Computed values

According to MACE-MPA-0 (machine-learned potential), TaWGe₂Si₂ (C2/m, No. 12) has a bulk modulus B of 190 GPa. At the PET-MAD-S 1.6+D3(BJ) (machine-learned potential) level, Sb₂SeSI₂ (Pmc2₁, No. 26) shows a bulk modulus B of 20 GPa. At the r²SCAN level, MoSiC₂ (P6₃mc, No. 186) shows a bulk modulus B of 224 GPa. At the PBEsol level, alpha-Ta shows a bulk modulus B of 208 GPa. In experiments on it, the bulk modulus is 200 GPa (300 K). At the MACE-MPA-0 (machine-learned potential) level, Ga₂AlSbAs₂ (C2, No. 5) shows a bulk modulus B of 58 GPa. At the PBE level, InMo (Pm-3m, No. 221) shows a bulk modulus B of 146 GPa. According to PET-OMAD-S (machine-learned potential), ordered Ta₀.₅Nb₀.₅VO₅ (P1, No. 1) has a bulk modulus B of 138 GPa. According to PET-OMat-S+D3(BJ) (machine-learned potential), NbAsP (C2/m, No. 12) has a bulk modulus B of 130 GPa. According to PET-OMat-S+D3(BJ) (machine-learned potential), ordered Hg₀.₆Zn₀.₄Se₀.₂Te₀.₈ (Cm, No. 8) has a bulk modulus B of 44 GPa. According to PBE, ordered TaAs₀.₅P₀.₅ (Imm2, No. 44) has a bulk modulus B of 189 GPa. At the rVV10 level, BiSbSe₂Te (R3m, No. 160) shows a bulk modulus B of 38 GPa. In the lab, BiSbSe2Te (alloy, R-3m) shows a bulk modulus of 46.5 GPa (high-pressure X-ray diffraction). At the rev-vdW-DF2 level, ordered GeSe₀.₇₅S₀.₂₅ (R3m, No. 160) shows a bulk modulus B of 40 GPa.